Pd4Ag3 in R-3m by r2SCAN → volume 15.8 Å³/atom
NiTiTeO6 in P-31c by r2SCAN+U → volume 10.9 Å³/atom
CaRhIn in Pnma by r2SCAN → volume 21.8 Å³/atom
KAuSn in C2/m by r2SCAN → volume 30.3 Å³/atom
α-La(IO3)3 by r2SCAN → volume 15.6 Å³/atom [experiment: volume = 15.54 Å³/atom (diffraction)]
YSb5O14 in Pnma by r2SCAN → volume 14.8 Å³/atom
Lu6UO12 in R-3 by r2SCAN → volume 13.3 Å³/atom
Hg4Te3S in Pmn21 by r2SCAN+rVV10 → volume 32.2 Å³/atom
LaMn2Ni3 in P6/mmm by r2SCAN → volume 15.6 Å³/atom
Hg4BeSe5 in I-4 by r2SCANh → volume 26.2 Å³/atom
Th2AsI2 in R-3m by rev-vdW-DF2 → volume 33.5 Å³/atom
Ca2AsI in R-3m by r2SCAN+rVV10 → volume 30.4 Å³/atom [experiment: volume = 31.10 Å³/atom (diffraction)]